Simulation summary

ZrMnZn2Cu2 [Imm2] / PBEsol+DMFT / computed band gap: 0.0 eV
NbCo4Al5 (110) [P4/mmm], 6.0 Å thick film / HSE06 / computed band gap: 0.0 eV
InSn2Sb [I-42d] / PBEsol / computed band gap: 0.0 eV
Rb2CdZn2O4 [C2/m], (110) surface, 6.5 Å film / GAM (remark: doubtful: the cells may differ in a second way, such as a distortion that only some of them made, so their differences needn't come from the stated change) / computed band gap: 1.7 eV
ordered RhAl2.25In0.75 [P1] / PBEsol / computed band gap: 0.0 eV
Zr5Se4 (001) [I4/m], 3.6 Å thick film / HSE06 / computed band gap: 0.4 eV
InHBr [C2/m] / sX-LDA / computed band gap: 2.1 eV
TiPdAl (10-10) [P63/mmc], 7.7 Å thick film / HSE06 / computed band gap: 0.0 eV
NiCu2Sn4 (010) [C2/m], 10.3 Å thick film / r2SCAN+rVV10 / computed band gap: 0.0 eV
VSn2 [I4/mcm], (101) surface, 8.3 Å film / HSEsol / computed band gap: 0.0 eV
MgYPt2, (110) slab, thickness ≈ 7 Å, Cd substituted for the outermost Mg / HSE06 / computed band gap: 0.0 eV
Pt2TeSCl4 [P1] / DD-RSH-CAM / computed band gap: 2.6 eV
YNbN2O [Ima2] / DD-r2SCANH / computed band gap: 2.1 eV
BaMgO2 [P4/nmm] / HSE06 / computed band gap: 4.2 eV
TiTe4, (110) film, about 14 Å thick, with Se for the outermost Te / PBEsol / computed band gap: 0.0 eV
CaRuBN (100) [P4/nmm], 7.1 Å thick film / PBEsol / computed band gap: 0.0 eV
hexagonal YH3O3 / r2SCAN / computed band gap: 4.4 eV
Zr2Se3 [R-3] / SG4 / computed band gap: 0.0 eV
Sc5Sb4S [I4/mmm] / HSEsol / computed band gap: 0.0 eV
VCr [Fd-3m], (111) surface, 6.6 Å film / HSE06 / computed band gap: 0.0 eV
RhNi2Te6 (11-20) [P-31m], 6.7 Å thick film / r2SCAN / computed band gap: 0.0 eV
Sc4Zn3Al [R-3m], (11-20) surface, 7.0 Å film / HSE12 / computed band gap: 0.0 eV
Nb3As2P [Imm2], (010) surface, 5.1 Å film / HSE06 / computed band gap: 0.0 eV
chalcopyrite CuGaTe2 [I-42d] / M06-HF / computed band gap: 6.5 eV; vs lab value: band gap = 1.2 eV